DFT results

| Compound | Symmetry | Theory | K0 [GPa] | measured |
|---|---|---|---|---|
| GdLuO3 | Pba2, No. 32 | r²SCAN | 152 | - |
| orthorhombic dicalcium stannide | - | r²SCAN | 33 | - |
| Mn6Co5Ge | Cmmm | r²SCAN | 104 | - |
| Ba4PdAs2 | I-42d, No. 122 | r2SCAN+rVV10 | 32 | - |
| bismuth pyrotitanate | Ima2, No. 46 | r²SCAN | 119 | - |
| NaLiCl2 | P3m1, No. 156 | r²SCAN | 24 | - |
| Tb3YN2 | P6_3/mmc, No. 194 | r²SCAN | 82 | - |
| Sr5Ca4MgTe10 | R-3m | r²SCAN | 38 | - |
| SrCo2Al9 | I4_1/amd, No. 141 | r²SCAN | 100 | - |
| BSCl | P6_3mc, No. 186 | r2SCAN+rVV10 | 45 | - |
| CaLaSiI3 | P-3m1, No. 164 | r²SCAN | 13 | - |
| BAs | P63mc | r²SCAN | 141 | BAs (zinc blende, F-43m): bulk modulus 148 GPa |
| Li8CuAg2AuSb4 | I-42m, No. 121 | r²SCAN | 54 | - |
| La4HfTiNb2O6N6 | P1, No. 1 | r²SCAN | 170 | - |
| YTiO3 | Cc | r2SCAN+U | 144 | YTiO3 (orthorhombic perovskite (GdFeO3 type), Pnma): bulk modulus 163 GPa (295 K, synchrotron powder XRD in diamond-anvil cell) |
| MgGe3Te4 | Cm | r2SCAN+rVV10 | 41 | - |